Calculated properties

monoclinic ordered MoSi0.5Ge1.5 in Pm was studied in PET-OMat-S (machine-learned potential) (remark: without LO-TO splitting), where its top zone-centre optical mode equals 369 cm⁻¹. Within GFN1-xTB (tight binding), tetragonal ordered Ge0.25Si0.75 in P-4m2 ((100) plane strained biaxially by +1.5%) (remark: without LO-TO splitting) is found to have a top zone-centre optical mode of 425 cm⁻¹. When Ge0.25Si0.75 (diamond-type random alloy, Fd-3m) is measured, the highest zone-centre phonon is 502 cm⁻¹ (film, 300 K, Raman scattering). Within SevenNet-l3i5 (machine-learned potential), B3P2N in Cmc21 (remark: doubtful: it relaxed to a cell whose proportions differ from the given one's by over 8%; without LO-TO splitting) is found to have a top zone-centre optical mode of 919 cm⁻¹. Within DFT-PBE, rhombohedral InP2Tl in R3m (remark: without LO-TO splitting) is found to have a top zone-centre optical mode of 298 cm⁻¹. Within DFT-PBEsol, orthorhombic ordered AlAs0.875P0.125 in Pmm2 (remark: without LO-TO splitting) is found to have a top zone-centre optical mode of 415 cm⁻¹. A freestanding sheet of MgO2Sn was studied in PET-MAD-S 1.6 (machine-learned potential) (remark: without LO-TO splitting), where its top zone-centre optical mode equals 625 cm⁻¹. SnZnO2 in P4mm was studied in PBE+D3(BJ) (remark: without LO-TO splitting), where its top zone-centre optical mode equals 518 cm⁻¹. tetragonal CdO2Sn in P4mm (3 GPa) was studied in CHGNet 0.3.0+D3(BJ) (machine-learned potential) (remark: doubtful: it relaxed to a cell whose proportions differ from the given one's by over 8%; without LO-TO splitting), where its top zone-centre optical mode equals 384 cm⁻¹. Ta2WMoP4 in Pmm2 was studied in PET-OMAD-S (machine-learned potential) (remark: without LO-TO splitting), where its top zone-centre optical mode equals 422 cm⁻¹. trigonal BLiSe2 in P3m1 was studied in PET-OMAD-S (machine-learned potential) (remark: without LO-TO splitting), where its top zone-centre optical mode equals 773 cm⁻¹. Within PET-MAD-S 1.6 (machine-learned potential), Ge2Bi2Se5 in Cm (remark: without LO-TO splitting) is found to have a top zone-centre optical mode of 194 cm⁻¹. Within PET-MAD-S 1.6 (machine-learned potential), trigonal CdPdPtSb in P3m1 (remark: without LO-TO splitting) is found to have a top zone-centre optical mode of 178 cm⁻¹. Within PBE+D3(BJ), tetragonal Li2MgSn in P4/mmm (remark: without LO-TO splitting) is found to have a top zone-centre optical mode of 373 cm⁻¹. Within MACE-MPA-0 (machine-learned potential), cubic CdEuHgPd in F-43m (remark: without LO-TO splitting) is found to have a top zone-centre optical mode of 98 cm⁻¹. tetragonal BiLi2NbO6 in P4/m was studied in SevenNet-l3i5 (machine-learned potential) (remark: without LO-TO splitting), where its top zone-centre optical mode equals 731 cm⁻¹. hexagonal C2SiTi in P63mc was studied in SevenNet-0 (machine-learned potential) (remark: without LO-TO splitting), where its top zone-centre optical mode equals 742 cm⁻¹.